Calculated properties

Fe3ZnAl4 (P4/mmm), neutral Al-on-Fe antisite (AlFe) (site 1 of 3), 32-atom cell, from the pure elements by MACE-MPA-0 (machine-learned potential) → formation enthalpy 1.25 eV
CaNiAl (Pbcm), (010) slab, 11.2 Å film by vdW-DF2 → work function φ 3.50 eV
CaMgCu (Pbcm), (100) slab, 17.1 Å film by HSEsol → work function φ 2.90 eV
Fr2TaOCl5 (I4mm), (100) slab, 7.1 Å film by HSE06 hybrid DFT → calculated minimum direct band gap 4.307 eV
MgMnBi2S4Cl2 (C2/m) by HSE06 hybrid DFT (remark: not the ground state) → a-axis lattice constant 12.61 Å, length of lattice vector b 3.860 Å, unit cell dimension c 9.514 Å
ordered Hg0.75Zn0.25Se (I-42m) by DFT (PBEsol) → C44 24.84 GPa, Poisson's ratio (Hill) 0.359, longitudinal acoustic velocity (polycrystalline average) 3.208 km/s, shear sound speed (polycrystalline) 1.503 km/s, θ_D from elastic constants 167.5 K
Ga2Al4P3Sb3 (P-4m2), neutral P-on-Al antisite (site 1 of 2), 24-atom cell, from the pure elements by DFT (PBEsol) → formation enthalpy 1.96 eV
BaCa2Ag3O6 (C2/m) by HSE06 hybrid DFT → calculated band-gap energy 0.00 eV
Ca3Mg2Al7, thin (100)-oriented layer, about 14 Å thick (on the ordered crystal's own axes), with Ga for the outermost Al by HSE06 hybrid DFT → calculated band-gap energy 0.00 eV
SrO3 (Aea2) by r2SCAN+D3(BJ) → electron effective mass m* 1.22 m₀
ZrTaCoSi2 (I-4m2), (100) surface, 3.8 Å film by HSE06 hybrid DFT (remark: doubtful) → work function φ 3.83 eV
CaGeO3 wollastonite (P-1), Au substituting for Ge (site 2 of 3), 1 in 6 by r2SCAN0 (remark: doubtful) → calculated largest gap near E_F 3.523 eV
MgZn5S5Se (P3m1), P at the Se position (PSe), 1 in 4 by r2SCAN+D3(BJ)-ATM (remark: doubtful: the moment doesn't fit the electron count, so bands are partly filled on this k-mesh) → calculated largest gap near E_F 1.913 eV, calculated ε(lowest unoccupied) − ε(highest occupied) 0.000 eV
CsC2N5 (C2/c), Al substituting for C (2-fold site), 1 in 8 by r2SCAN meta-GGA → mean nearest-neighbor distance d_NN of the dopant site 1.779 Å, ΔV_atom/V_atom 7.353 %
IrPt7 (Fm-3m), neutral Pt-on-Ir antisite (PtIr), 32-atom cell by DFT (PBEsol) → DOS within ~0.4 eV of E_F 1.465 states/eV per atom
ilmenite nickel titanium trioxide by HSE06 hybrid DFT (remark: not the ground state) → calculated largest gap near E_F 3.932 eV, calculated ε(lowest unoccupied) − ε(highest occupied) 3.932 eV, largest local magnetic moment (spin contribution) 1.733 μ_B; vs experiment: ordered moment 2.25 μB (ilmenite, for Ni)
HfPdCuIn (F-43m), Au substituting for Pd, 1 in 8 by HISS → DOS within ~0.4 eV of E_F 0.237 states/eV per atom
alpha-iron(II) sulphate, neutral Fe-on-S antisite (FeS), 36-atom cell by HSE06 hybrid DFT (remark: doubtful: the result may owe much to the strain of another method's geometry) → calculated largest gap near E_F 0.831 eV, calculated ε(lowest unoccupied) − ε(highest occupied) 0.387 eV
strontium hydride iodide (P4/nmm) by HSE06+D3 → mean atomic volume 26.9 Å3/atom; vs experiment: volume 26.91 Å³/atom (diffraction)
1T-vanadium(IV) selenide, La at the vanadium position (La(V)), 1 in 9 by HSE06+D3(BJ) (remark: doubtful: this method may have relaxed the cell to another structure than the given one) → substitutional energy -1.47 eV
BaAl2Ti2O8 (P-3), (10-11) slab, 12.3 Å film by DFT (PBEsol) → CBM depth below vacuum 2.30 eV
BaAuO2 (P6_3/mmc) by DFT (PBEsol) → G_Hill 10.83 GPa, E_Hill 30.39 GPa, C11 64.61 GPa, C12 36.74 GPa, C13 45.69 GPa, C33 97.49 GPa
Zr2SeS3 (Pm) by rVV10 → bulk modulus B 37 GPa
Fe6AlGaSi4 (P6/mmm) by DFT-LDA → E_MCA/V (easy axis positive) 1.559 MJ/m³, μ_orb of the most magnetic element 0.054 μ_B, ΔE_mix vs. P6/mmm Fe3GaSi2 and P6/mmm Fe3AlSi2 -0.689 meV atom⁻¹, Poisson's ratio (Hill) 0.266, longitudinal acoustic velocity (polycrystalline average) 7.514 km/s, shear sound speed (polycrystalline) 4.245 km/s